{"formula": "HfWAl", "sg": "Imma", "xc": "a learned potential, at 300 K with vibrations, on a structure that the potential relaxed and DFT didn't", "finite-temperature volume V at room temperature (MLIP, vibrations included) [A^3/atom]": 17.70}
{"formula": "NbNi4Ga4", "sg": "P63/mmc", "xc": "a learned potential, at 300 K with vibrations, on a structure that the potential relaxed and DFT didn't", "finite-temperature volume V at room temperature (MLIP, vibrations included) [A^3/atom]": 13.83}
{"formula": "Ga8 Ir4 La1 Ru4", "sg": "I4/mmm", "xc": "a learned potential, at 300 K with vibrations, on a structure that the potential relaxed and DFT didn't", "finite-temperature volume V at room temperature (MLIP, vibrations included) [A^3/atom]": 15.31}
{"formula": "C2 Lu1 V1", "sg": "P6₃/mmc", "xc": "a learned potential, at 300 K with vibrations, on a structure that the potential relaxed and DFT didn't", "finite-temperature volume V at room temperature (MLIP, vibrations included) [A^3/atom]": 11.51}
{"formula": "Ni3 Sb4 Zr3", "sg": "I4̄3d", "xc": "a learned potential, at 300 K with vibrations, on a structure that the potential relaxed and DFT didn't", "finite-temperature volume V at room temperature (MLIP, vibrations included) [A^3/atom]": 18.61, "lab value": "volume = 18.60 Å³/atom (295 K, diffraction)"}
{"formula": "Gd3TiBi5", "sg": "P63/mcm", "xc": "a learned potential, at 300 K with vibrations, on a structure that the potential relaxed and DFT didn't", "finite-temperature volume V at room temperature (MLIP, vibrations included) [A^3/atom]": 27.18}
{"formula": "Cu3Ge4As7", "sg": "R3", "xc": "a learned potential, at 300 K with vibrations, on a structure that the potential relaxed and DFT didn't", "finite-temperature volume V at room temperature (MLIP, vibrations included) [A^3/atom]": 21.48}
{"formula": "Hg1 K1 P1", "sg": "P6₃/mmc", "xc": "a learned potential, at 300 K with vibrations, on a structure that the potential relaxed and DFT didn't", "finite-temperature volume V at room temperature (MLIP, vibrations included) [A^3/atom]": 27.30}
{"formula": "Mo2 Sc3 Si1 Sn3", "sg": "P6₃/mcm", "xc": "a learned potential, at 300 K with vibrations, on a structure that the potential relaxed and DFT didn't", "finite-temperature volume V at room temperature (MLIP, vibrations included) [A^3/atom]": 18.94}
{"formula": "Zr2HgC", "sg": "P63/mmc", "xc": "a learned potential, at 300 K with vibrations, on a structure that the potential relaxed and DFT didn't", "finite-temperature volume V at room temperature (MLIP, vibrations included) [A^3/atom]": 17.68}
{"formula": "Ca3 Ga7 Zn4", "sg": "Immm", "xc": "a learned potential, at 300 K with vibrations, on a structure that the potential relaxed and DFT didn't", "finite-temperature volume V at room temperature (MLIP, vibrations included) [A^3/atom]": 19.54}
{"formula": "ScReC2", "sg": "P63/mmc", "xc": "a learned potential, at 300 K with vibrations, on a structure that the potential relaxed and DFT didn't", "finite-temperature volume V at room temperature (MLIP, vibrations included) [A^3/atom]": 10.69}
{"formula": "rutile manganese dioxide", "xc": "a learned potential, at 300 K with vibrations, on a structure that the potential relaxed and DFT didn't", "finite-temperature volume V at room temperature (MLIP, vibrations included) [A^3/atom]": 9.27, "lab value": "volume = 9.24 Å³/atom (diffraction)"}
{"formula": "Ir1 Re1 Si2", "sg": "P2₁", "xc": "a learned potential, at 300 K with vibrations, on a structure that the potential relaxed and DFT didn't", "finite-temperature volume V at room temperature (MLIP, vibrations included) [A^3/atom]": 13.61}
{"formula": "Cu2ZnGa", "sg": "Pnma", "xc": "a learned potential, at 300 K with vibrations, on a structure that the potential relaxed and DFT didn't", "finite-temperature volume V at room temperature (MLIP, vibrations included) [A^3/atom]": 13.24}
{"formula": "Ni1 Pd1 Sn1 Tm1", "sg": "F4̄3m", "xc": "a learned potential, at 300 K with vibrations, on a structure that the potential relaxed and DFT didn't", "finite-temperature volume V at room temperature (MLIP, vibrations included) [A^3/atom]": 17.66}
{"formula": "As1 Lu1 Pd1", "sg": "P6̄2m", "xc": "a learned potential, at 300 K with vibrations, on a structure that the potential relaxed and DFT didn't", "finite-temperature volume V at room temperature (MLIP, vibrations included) [A^3/atom]": 18.30}
{"formula": "Ca4 Ge6 Ni7", "sg": "Im3̄m", "xc": "a learned potential, at 300 K with vibrations, on a structure that the potential relaxed and DFT didn't", "finite-temperature volume V at room temperature (MLIP, vibrations included) [A^3/atom]": 16.50}
{"formula": "TiP2S7", "sg": "Fdd2", "xc": "a learned potential, at 300 K with vibrations, on a structure that the potential relaxed and DFT didn't", "finite-temperature volume V at room temperature (MLIP, vibrations included) [A^3/atom]": 24.71}
{"formula": "HoCrO₄ (holmium chromate)", "sg": "I4₁/a", "xc": "a learned potential, at 300 K with vibrations, on a structure that the potential relaxed and DFT didn't", "finite-temperature volume V at room temperature (MLIP, vibrations included) [A^3/atom]": 11.69, "lab value": "volume = 11.74 Å³/atom (diffraction)"}
{"formula": "Ge4 Pd3 Sr2", "sg": "Cmcm", "xc": "a learned potential, at 300 K with vibrations, on a structure that the potential relaxed and DFT didn't", "finite-temperature volume V at room temperature (MLIP, vibrations included) [A^3/atom]": 20.46}
{"formula": "Mo3 Na1 Te3", "sg": "P6₃/m", "xc": "a learned potential, at 300 K with vibrations, on a structure that the potential relaxed and DFT didn't", "finite-temperature volume V at room temperature (MLIP, vibrations included) [A^3/atom]": 24.17}
{"formula": "B6 Co6 Lu1 Ni6", "sg": "R3̄m", "xc": "a learned potential, at 300 K with vibrations, on a structure that the potential relaxed and DFT didn't", "finite-temperature volume V at room temperature (MLIP, vibrations included) [A^3/atom]": 9.84}
{"formula": "LiNiO₂ (lithium nickelate)", "sg": "C2/m", "xc": "a learned potential, at 300 K with vibrations, on a structure that the potential relaxed and DFT didn't", "finite-temperature volume V at room temperature (MLIP, vibrations included) [A^3/atom]": 8.42}